Calculated properties

When C18H10Cl2O2S2 [P-1] is calculated with HSE06+D3(BJ), the theoretical smallest direct gap is 2.049 eV. Experiment gives C18H10Cl2O2S2 (P-1) an optical gap of 2.08 eV (295 K, optical spectroscopy).
We ran DD-RSH-CAM on monoclinic HfO2 (+3% shear strain between [010] and [001]) and found that its theoretical smallest direct gap is 6.803 eV. Experimentally, unstrained HfO2 (monoclinic, P21/c) has a smallest direct gap of 5.61 eV (powder, 300 K, diffuse reflectance).
We ran HSE06 on MoSnCu6S8 [F-43m] and found that its theoretical smallest direct gap is 1.685 eV.
We ran HSE06+D3 on C20H28Br2O4 [P21/c] and found that its theoretical smallest direct gap is 5.030 eV.